Computed values

## CeCoIn$_5$ (P4/mmm)
DFT-r2SCAN results
ΔE$_f$: -0.33 eV atom⁻¹

## monoclinic potassium lutetium double tungstate
r2SCAN+rVV10, corrected for spin-orbit coupling results
ΔE$_f$: -2.79 eV atom⁻¹

## rhombohedral SbI3 (R-3)
DFT-HSE06 results
a: 7.777 Å
lattice parameter c: 22.568 Å
lab value: a = 7.505, c = 20.966 Å (rhombohedral, 300 K, hexagonal setting, synchrotron powder XRD)

## sulvanite-type copper niobium sulfide, on the r2SCAN structure
DD-RSH-CAM with spin-orbit coupling results
theoretical band-gap energy: 3.21 eV

## rubidium chlorate (RbClO$_3$) (R3m)
DFT-PBEsol results
V/N: 17.6 Å³ per atom
lab value: volume 17.51 Å³/atom (diffraction)

## goslarite (ZnSO$_4$·7H$_2$O)
HSE06+D3 results
isotropic shear modulus: 12.5 GPa
polycrystalline elastic modulus E: 32.8 GPa
isotropic Poisson's ratio: 0.310
C$_{11}$: 42.0 GPa
C$_{12}$: 22.9 GPa
C$_{13}$: 22.4 GPa

## CeCo₃B₂ (P6/mmm)
rVV10 results
ΔE$_f$: -0.45 eV atom⁻¹

## Heusler Rh2CuSn (Fm-3m)
DFT-r2SCAN results
a: 6.156 Å
lab value: a = 6.146 Å (L21 Heusler, powder, 298 K)

## FeO (Fm-3m)
BEEF-vdW results
V/N: 10.0 Å³ per atom
lab value: volume 10.12 Å³/atom (298 K, diffraction)

## zinc selenite (ZnSeO$_3$) (Pbca)
PBE0 results
theoretical band-gap energy: 6.52 eV

## HoAu2 (I4/mmm)
revPBE+D3 results
V/N: 19.9 Å³ per atom
lab value: volume 20.15 Å³/atom (diffraction)

## barium pentatitanate (BaTi$_5$O$_{11}$) (P2$_1$/c)
revPBE+D3 results
a: 7.547 Å
lattice constant b: 14.082 Å
lattice parameter c: 9.925 Å
beta: 130.24 deg

## nickelous sulfate (NiSO$_4$) (Cmcm)
MS2 results
remark: in its own antiferromagnetic order
total magnetic moment per atom: 0.00 μB per atom

## KFeO2 (Pbca)
rev-vdW-DF2 results
ΔE$_f$: -1.66 eV atom⁻¹
lab value: formation enthalpy -691 kJ/mol, or -1.79 eV/atom (298 K, thermochemical tables)

## Cs$_2$SnP$_2$Se$_6$ (P2$_1$/c)
DFT-PBE results
theoretical band-gap energy: 1.78 eV
lab value: band gap 2.06 eV (monoclinic)

## BaMgF4 (Cmc21)
BEEF-vdW results
a: 4.186 Å
lattice constant b: 15.061 Å
lattice parameter c: 5.961 Å
lab value: a = 4.124, b = 14.501, c = 5.817 Å (200 K, diffraction, on the paper's own axes)

## layered lithium cobalt dioxide (R$\bar{3}$m)
r2SCAN+rVV10 results
C$_{33}$: 246 GPa
C$_{44}$: 72.6 GPa
C$_{66}$: 148 GPa

## AgBiP2Se6 (R-3)
HSE06+D3 results
theoretical smallest valence-to-conduction band separation at the same k-point: 2.07 eV
lab value: smallest direct gap 1.67 eV (20 K, micro-thermoreflectance)

## CdSb-type zinc monoantimonide
HSEsol results
θ$_D$: 272 K
lab value: Debye temperature 225 K (orthorhombic, 80 K)

## rhombohedral bismuth(III) iodide
r2SCAN0 results
a: 7.663 Å
lattice parameter c: 21.717 Å
lab value: a = 7.498 Å (BiI3 type)

## boron subphosphide (B$_6$P) (R$\bar{3}$m)
DFT-PBE results
theoretical band-gap energy: 2.48 eV
lab value: band gap 3.3 eV (boron carbide type, 300 K, indirect, E perpendicular to c, optical absorption)

## Sr$_2$Co$_2$O$_5$ (Ima2)
PBE0 results
V/N: 13.3 Å³ per atom
lab value: volume 13.36 Å³/atom (diffraction)

## laurite (ruthenium(IV) sulfide)
RPBE results
a: 5.683 Å
lab value: a = 5.58 Å (pyrite)

## Lu5In3 (P63/mcm)
vdW-DF2 results
a: 9.027 Å
lattice parameter c: 6.515 Å

## Hg$_7$InS$_6$Cl$_5$ (P$\bar{1}$)
DFT-PBE results
a: 7.686 Å
lattice constant b: 11.100 Å
lattice parameter c: 14.226 Å
α: 110.76 deg
beta: 107.31 deg
lattice angle γ: 90.69 deg

## In4Te3 (Pnnm), on the r2SCAN+rVV10 structure
DD-RSH-CAM results
remark: without spin–orbit coupling, which may invert its bands
theoretical band-gap energy: 0.46 eV
lab value: band gap 0.46 eV

## Ta$_2$AlC MAX phase (P6$_3$/mmc)
MS2 results
C$_{33}$: 348 GPa
C$_{44}$: 166 GPa
C$_{66}$: 119 GPa

## Ba$_4$B$_{11}$O$_{20}$F (Cmc2$_1$), on the r2SCAN structure
HISS results
theoretical band-gap energy: 7.55 eV

## AgVO$_2$(IO$_3$)$_2$ (Pccn), on the r2SCAN structure
r2SCANh results
theoretical band-gap energy: 2.31 eV

## K$_3$Ta$_2$AsS$_{11}$ (Cc)
DFT-r2SCAN results
a: 14.444 Å
lattice constant b: 12.679 Å
lattice parameter c: 9.607 Å
beta: 99.81 deg

## strontium dioxide (SrO$_2$) (I4/mmm)
B3LYP results
a: 3.574 Å
lattice parameter c: 6.790 Å
lab value: a = 3.568, c = 6.616 Å (tetragonal)

## full-Heusler Ni$_2$HfSn
AM05 results
a: 6.190 Å
lab value: a = 6.24 Å (diffraction)